crystal, symmetry, system, method, mean atomic volume [Å³ per atom], lab value
MgZnSnO4, "P4122, tetragonal", -, r²SCAN, 11.4, -
Cu7Zn4Ge, "Cmmm, orthorhombic", -, r²SCAN+rVV10, 12.3, -
CrMn6Ge6, "P6/mmm, hexagonal", -, r²SCAN, 14.1, -
BaNi2Si, "Pmmn, orthorhombic", -, r²SCAN, 19.8, -
NbVC2, "R-3m, rhombohedral", -, r²SCAN, 10.1, -
Sr3Ga2N4, "Pnna, orthorhombic", -, r²SCAN, 16.1, -
Co11RhGa24, "I4/mmm, tetragonal", -, r²SCAN, 14.8, -
Sr2OI2, "Ibam, orthorhombic", -, r²SCAN, 32.2, "volume = 31.09 Å³/atom (173 K, diffraction)"
BaMn2O4, "P21/c, monoclinic", -, r²SCAN+rVV10, 13.9, -
Ca8O7(O2), "Immm, orthorhombic", no spin, r²SCAN, 13.7, -
CuAu, Imma, -, revTPSS, 14.2, volume = 14.44 Å³/atom (diffraction)
MgCd15O16, "Im-3m, cubic", -, HSE06, 12.8, -
TaWN, "P4/nmm, tetragonal", -, r²SCAN, 12.4, -
BaPd3Sb, "Imma, orthorhombic", -, r²SCAN+rVV10, 23.6, -
Zr2Cr4Si5, "Ibam, orthorhombic", -, r²SCAN, 14.1, volume = 13.99 Å³/atom (diffraction)
Ca2MgWO6, "P21/c, monoclinic", -, HSE06, 11.6, "volume = 11.60 Å³/atom (293 K, diffraction)"